| Crystal | Symmetry | Method | Mean atomic volume [Å^3/atom] | lab value |
|---|---|---|---|---|
| Li2TeO4 | #74 | PBE | 11.4 | Li2TeO4 (P4122): volume 10.82 Å³/atom (diffraction) |